Experimentally, unstrained GaAs (F-43m) has a volume of 22.59 Å³/atom (diffraction).
Q: What does GFN1-xTB (tight binding) give for GaAs (gallium arsenide) (-1.6% isotropic strain within the (001) plane)?
A: The average volume per atom is 23.7 A^3/atom.

Task: estimate the GGA-PBE result for Ga₅MnV (space group No. 65).
Answer: average volume per atom 15.3 A^3/atom

Task: estimate the PET-MAD-S 1.6 (machine-learned potential) result for Zn₂Pb₃SeTe₄ (space group No. 12).
Answer: average volume per atom 32.4 A^3/atom

As measured, unstrained GaCo (Pm-3m) has a volume of 11.92 Å³/atom (diffraction).
Q: What does r²SCAN give for B2 GaCo (-3.6% strain applied along the [110] axis)?
A: The average volume per atom is 11.4 A^3/atom.